DFT results

At the vdW-DF2 level, Y_{i}^{0} in tetragonal Y4ScP5 in I4/m, tetragonal (30-atom cell) shows a density of states within about 0.4 eV of the Fermi energy of 0.264 states/eV per atom.
Measurements on LiO (P63/mmc) find an optical gap of 3.0 eV (powder, 295 K, UV/Vis diffuse reflectance). At the DFT-HSE06 level, hexagonal lithium peroxide shows a computed energy band gap of 4.45 eV.
According to HISS+SOC, an ultrathin sheet of WSTe has a computed largest gap near E_F of 1.516 eV and a computed electronic gap between occupied and empty levels of 1.516 eV.
At the DFT-HSE06 level, the (11-20) surface of rhombohedral Ga4AlAs4Sb in R3m, rhombohedral (6.1 Å film) shows an average nearest-neighbor distance of 2.467 angstrom, a film thickness (nucleus to nucleus) of 4.939 angstrom and a shortest interatomic distance of 2.429 angstrom.
At the DFT-HSE06 level, the (001) surface of trirutile-type lithium hexafluorogermanate (8.8 Å film) shows a computed energy band gap of 8.76 eV.
According to MGGAC, a neutral O vacancy in AgNCO in R-3 (24-atom cell) has a computed largest gap near E_F of 3.330 eV and a computed electronic gap between occupied and empty levels of 3.330 eV.
According to PET-MAD-S 1.6 (machine-learned potential), monoclinic Ag2B2SSe3 in C2, monoclinic has a formation energy of -0.20 eV atom⁻¹.
At the DFT-r2SCAN level, the (110) surface of monoclinic Ca2Ni3O8 in C2/m, monoclinic (15.0 Å film) shows an ionization potential of 5.42 eV.
According to DFT-HSE06, Cu_{Cd} (site 1 of 2) in orthorhombic MgCd3Te4 in Amm2, orthorhombic (1 in 12) has a computed largest gap near E_F of 1.635 eV and a computed electronic gap between occupied and empty levels of 0.000 eV.
At the DFT-PBEsol level, a (100)-cut slab of SrB2C2 (about 8 Å thick ({110} on the underlying tetragonal axes), with P for the outermost B) shows a WF of 4.72 eV.
At the RS-DDH level, In_{Sr} in tetragonal CsSrBi in P4/nmm, tetragonal (1 in 8) (remark: doubtful) shows a computed largest gap near E_F of 0.406 eV and a net spin magnetisation per cell of 1 μ_B.
According to r2SCAN+SOC, the (100) surface of monoclinic Sc2Ga3AlN6 in C2/m, monoclinic (13.6 Å film) has an ionization potential of 4.30 eV.
According to DFT-HSE06, Sc_{Pb} in pyrite-type lead dioxide in Pa-3, cubic (1 in 8) (remark: doubtful: it includes the strain energy of another functional's geometry) has a substitutional energy of -5.01 eV.
At the DFT-PBEsol level, the (11-20) surface of rhombohedral BaMgPdAl in R3m, rhombohedral (4.5 Å film) shows a density of states within about 0.2 eV of the Fermi energy of 1.052 states/eV per atom.
According to DFT-HSE06, the (10-10) surface of trigonal In2Sn7 in P-31m, trigonal (4.9 Å film) (remark: doubtful: the cells may differ in a second way, such as a distortion that only some of them made, so their differences needn't come from the stated change) has a WF of 4.14 eV.
At the PET-OMAD-S (machine-learned potential) level, the (100) surface of monoclinic Ca2In2Bi3 in C2/m, monoclinic (8.1 Å film) (remark: doubtful) shows a surface energy σ of 0.50 J/m2.